Simulation summary

DFT-LDA gives α-Li₃N (+2% isotropic strain within the (0001) plane) an atomic volume of 11 A^3/atom. When unstrained Li3N (P6/mmm) is measured, the volume is 11.36 Å³/atom (diffraction).
vdW-DF-cx predicts that tetragonal Ba₂CoAuN (P4/mmm, #123) (remark: doubtful: it includes the strain energy of another functional's geometry) has a heat of formation of -0.6 eV/atom.
HSE06 hybrid DFT predicts that PdNi2AgIn2 (Cmmm) (remark: doubtful: it includes the strain energy of another functional's geometry) has a heat of formation of -0.1 eV/atom.
HSEsol predicts that a two-dimensional crystal of ordered SnSe₀.₇₅Te₀.₂₅ (lattice fixed to that of Ge₄Se₃Te) (remark: doubtful: the cells may differ in a second way, such as a distortion that only some of them made, so their differences needn't come from the stated change) has a CBM effective mass of 0.42 m0.